DFT results

When TlZnCrO5H (Pnma) is calculated with DD-r2SCANH with spin-orbit coupling, the theoretical E_gap is 3.0 eV.

When InBiTeSe2 (P63mc) is calculated with HSE06+D3, the theoretical E_gap is 0.7 eV.

We ran DFT-r2SCAN on Rh4YLi (R-3m) and found that its volume per atom is 17 A^3/atom.

We ran r2SCAN+rVV10 on HfCsIO6 (P312) and found that its magnetic moment is 0.0 Bohr magnetons per atom.

We ran r2SCAN+rVV10 on Pb2(CO3)Cl2 (P4/mbm) and found that its ρ is 6.23 g/cc, its energy above the convex hull of competing phases is -13 meV per atom and its cohesive energy per atom is 4.65 eV per atom. In experiments on Pb2(CO3)Cl2 (P4/mbm), the density is 6.13 g/cm³ (phosgenite).

When Ga4Yb (C2/m) is calculated with the free ion's multiplets, the effective paramagnetic moment μ_eff of the isolated f-electron ion at 300 K is 0.00 μB.

We ran DFT-HSE06 on titanyl fluoride (Cmcm) and found that its theoretical E_gap is 4.2 eV. In the lab, TiOF2 (cubic, Pm-3m) shows a band gap of 2.97 eV (powder, UV-Vis diffuse reflectance).

When PtLa2GeI2 (P3m1) (temperature: 300) is calculated with Boltzmann equation in r2SCAN+D4, the Tr(κL)/3 at 300 K from DFT (r2SCAN) and the Boltzmann transport equation is 2.41 W m-1 K-1.

We ran HSE06, of the electrons alone, at long wavelengths on Ta2O3F4 (P4/m) and found that its birefringence Δn is 0.333 and its optical index n is 1.662.

When K2NiSe2 (Immm) is calculated with r2SCAN+rVV10, the energy above the convex hull of competing phases is -10 meV per atom.

We ran DFT-r2SCAN on SnCu4Zr (F-43m) and found that its E_form is -0.1 eV per atom.

We ran DFT-r2SCAN on AlTaB4 (P6/mmm) and found that its magnetic moment is 0.0 Bohr magnetons per atom.

When ZnTe (R3m) is calculated with DFT-r2SCAN, the volume per atom is 29 A^3/atom. When ZnTe (F-43m) is measured, the volume is 28.22 Å³/atom (diffraction).

We ran PBEsol, from the optical spectrum on Sn2Hg2Sr (I4/mmm) (wavelength: 800, thickness: 10) and found that its ħω_p (Drude) is 4.76 eV.

We ran PET-OMAD, anharmonic (SCPH), on a structure that the potential relaxed and DFT didn't on Li2As (Fm-3m) (temperature: 300) and found that its lowest static phonon frequency in the supercell at 300 K (SCPH, machine-learned potential) is 34 cm-1, its static frequency of the softest cell-doubling mode at 300 K (SCPH, machine-learned potential) is 60 cm-1, its anharmonicity measure σ^A at 300 K (SCPH, MLIP) is 0.40, its F_vib(300 K, SCPH, MLIP) is -2.4 meV per atom and its SCPH stabilisation temperature with a machine-learned force field is 0.0 K.

When manganous chloride (P42/mnm) is calculated with r2SCAN+rVV10, the maximum on-site magnetic moment is 4.40 μB, the μ_0M_s is 0.00 T and the magnetic energy difference ΔE = E_other − EFM (lowest-energy other order) is -59 meV per magnetic atom.